[r2SCAN+rVV10] Hg3CdO4 in R-3m: density = 9.70 g/cm³, energy above competing phases = 63 meV/atom, cohesive energy = 2.48 eV/atom
[r2SCAN+rVV10] AuSb4P5 in P2/m, no. 10: net moment = 0.00 μB per atom
[r²SCAN] intermetallic Mn2Al9 in Amm2, no. 38: density = 3.58 g/cm³, energy above competing phases = 33 meV/atom, cohesive energy = 3.66 eV/atom, states at Fermi level = 0.32 per eV per atom
[r²SCAN] Th2Se3 in Pnma (remark: the magnetic order is undecided): net moment = 0.05 μB per atom
[r²SCAN] uranium nitride U3N5 in P-1, no. 2: density = 11.40 g/cm³, energy above competing phases = -2 meV/atom, cohesive energy = 6.71 eV/atom, states at Fermi level = 0.20 per eV per atom
[r²SCAN] thortveitite-type indium disilicate: density = 5.01 g/cm³, energy above competing phases = -22 meV/atom, cohesive energy = 5.60 eV/atom [measured: density = 5112 kg/m³]
[r2SCAN+D4] cadmium gallium bismuth selenide CdGaBiSe in R3m, no. 160: shear modulus = 20 GPa, Young's modulus = 53 GPa
[r2SCAN+U+rVV10] chromium tungsten fluoride CrWF7 in P-1, no. 2: energy of formation = -2.81 eV per atom
[r2SCAN+rVV10] InVTe3 in C2/m: volume = 30.3 Å³ per atom
[r²SCAN] Cu2RuO4 in P41: largest atomic moment = 1.22 μB, magnetisation = 0.00 T, lead of parallel spins over the best other order = -36 meV per magnetic atom
[r²SCAN] C15 TiCo2 in Fd-3m: density = 7.36 g/cm³, energy above competing phases = 48 meV/atom, cohesive energy = 4.94 eV/atom, states at Fermi level = 0.72 per eV per atom
[r2SCAN+rVV10] lead selenide Pb3Se4 in I212121, no. 24: net moment = 0.00 μB per atom
[r2SCAN+rVV10] hafnium zirconium tin oxide HfZrSn2O6 in Pc, no. 7: volume = 15.0 Å³ per atom
[r²SCAN] strontium nickel ruthenium oxide Sr4NiRuO8 in Cmmm, no. 65: energy of formation = -2.35 eV per atom
[r2SCAN+rVV10] cesium silver mercury arsenide Cs2Ag2HgAs2 in C2/m, no. 12: energy of formation = -0.33 eV per atom
[r²SCAN] scandium rhodium boride Sc3RhB2 in Pnma, no. 62 (remark: the magnetic order is undecided): largest atomic moment = 0.20 μB, magnetisation = 0.10 T, size of the spin polarisation at Fermi level = 17 %
[r2SCAN+rVV10] vanadium palladium antimonide V3PdSb3 in P21, no. 4: net moment = 0.00 μB per atom
[r²SCAN] chromium aluminum carbide Cr3AlC in Pm-3m, no. 221: calculated band gap = 0.00 eV
[HSE06] intermetallic Cs3AuSn4 in P-4m2, no. 115: calculated least direct gap = 1.00 eV, calculated band gap with spin-orbit coupling = 0.78 eV
[r2SCAN+rVV10] bismuth copper indium telluride BiCu2InTe4 in Pnma, no. 62: net moment = 0.00 μB per atom
[r2SCAN+rVV10] AgGeSiTe4 in P2/c, no. 13: density = 5.42 g/cm³, energy above competing phases = 12 meV/atom, cohesive energy = 3.21 eV/atom
[r2SCAN+rVV10] aluminum tantalum tungsten oxide AlTaWO7 in Cc, no. 9: density = 7.92 g/cm³, energy above competing phases = 53 meV/atom, cohesive energy = 6.88 eV/atom
[r2SCAN+rVV10] copper platinum molybdenum sulfide CuPtMo2S6 in Pnma, no. 62: density = 6.14 g/cm³, energy above competing phases = 35 meV/atom, cohesive energy = 4.79 eV/atom
[r2SCAN+rVV10] Sn3SbAs in P3m1, no. 156: net moment = 0.00 μB per atom
[r²SCAN] tantalum germanide TaGe9 in P21/c, no. 14: energy of formation = 0.00 eV per atom
[r2SCAN+U] iridium vanadium oxide IrV2O5 in P1, no. 1: energy of formation = -1.90 eV per atom
[r²SCAN] Na5PI2 in R-3m, no. 166, (0001) face: surface energy = 0.23 J/m²
[HSE06 with spin-orbit coupling] stannite Cu2HgSiTe4 in I-42m, no. 121: excess of the least direct gap over the band gap by HSE06 with spin-orbit coupling = 0.03 eV, narrowing of HSE06's band gap by spin-orbit coupling = 0.23 eV
[PBEsol] intermetallic ScCoPdSn in P4/nmm, no. 129, (100) face: surface energy = 1.45 J/m²
[r2SCAN+rVV10] actinium silver sulfide AcAgS2 in R-3m, no. 166, (01-15) face (remark: perhaps lowered by a distortion): surface energy = 0.53 J/m²
[r²SCAN] indium tin silicide In2Sn3Si2 in P1, no. 1: density = 5.35 g/cm³, energy above competing phases = 83 meV/atom, cohesive energy = 3.33 eV/atom, states at Fermi level = 0.21 per eV per atom
[r²SCAN] tungsten dinitride in P21/c, no. 14, NM calculation: volume = 10.2 Å³ per atom [measured: WN2 (R-3m): volume = 13.18 Å³/atom (diffraction)]